DFT results

Q: What does PBE give for the (001) facet of orthorhombic PtSi (8.9 Å film) (remark: doubtful: it includes the strain energy of another functional's geometry)?
A: The surface energy σ is 1.59 J/m^2.

Q: What does PBE give for the (11-20) surface of Cd2SeTe (P3m1) (11.3 Å film)?
A: The average distance from each atom to its closest neighbor is 2.687 Å, the geometric slab thickness excluding atomic radii is 9.721 Å and the minimum interatomic distance is 2.593 Å.

Q: What does PET-OMat-S (machine-learned potential) give for ZrW3O8 (#1) (remark: doubtful: it relaxed to a cell whose proportions differ from the given one's by over 8%)?
A: The average volume per atom is 11.7 Å^3/atom.

Q: What does AM05 give for a (111) film of Ni (about 14 Å thick)?
A: The work function Φ is 5.13 eV.

Q: What does MACE-MPA-0 (machine-learned potential) give for Ba2PbTi3O9 (#156)?
A: The average volume per atom is 13.3 Å^3/atom.

Task: estimate the PBEsol result for Mo4S5Te3 (#6) (remark: doubtful: the gap is so narrow that the bands may be crossed or inverted).
Answer: calculated band gap Eg 0.14 eV

Task: estimate the HSE06 result for a sheet of MoWS4 (#12) (1 layer).
Answer: calculated lowest direct bandgap 2.325 eV
Measurements on bulk Mo0.5W0.5S2 (alloy, 2H, P63/mmc) find a smallest direct gap of 1.94 eV (80 K, reflectance spectroscopy).

Task: estimate the LDA result for a (110) film of RhAl (about 8 Å thick, with Ti for the outermost Al).
Answer: work function Φ 4.51 eV